Computed values

crystal, symmetry, system, theory, remark, result, experiment
Lu2SiSe, #123, -, DFT (PBEsol), -, "resistivity times mean free path, ρλ (mean over directions) 31.16 10⁻¹⁶ Ω m²; resistivity times mean free path, ρλ (in the basal plane) 30.87 10⁻¹⁶ Ω m²; resistivity times mean free path, ρλ (along c) 31.77 10⁻¹⁶ Ω m²; Poisson's ratio (Hill average) 0.248; longitudinal speed of sound in a polycrystal 4.127 km/s; transverse speed of sound in a polycrystal 2.389 km/s", -
ScIrSi3, #107, at the lattice parameters of YIrSi3, DFT (r2SCAN), without LO-TO splitting, highest zone-center phonon 429 cm⁻¹, -
Na4Be4As3P, Imm2, -, DFT (r2SCAN), -, volume 18 Å³ per atom, -
Sr2H4SeS3, #8, -, PET-MAD-S 1.6+D3(BJ) (machine-learned potential), -, volume 22 Å³ per atom, -
FePt2Pd, P4/mmm, -, hybrid DFT (HSE06), not the ground state, formation energy -0.4 eV per atom, -
Si4C3Ge, I-42m, -, DFT (r2SCAN), without LO-TO splitting, highest zone-center phonon 733 cm⁻¹, -
NiSn, #194, +0.75% uniaxial deformation along [0001], hybrid DFT (HSE06), -, volume 17 Å³ per atom, unstrained NiSn (P63/mmc): volume 18.18 Å³/atom (diffraction)
TiPtCoAl, #216, -, SCAN, not the ground state, magnetic moment 0.5 μB per atom, -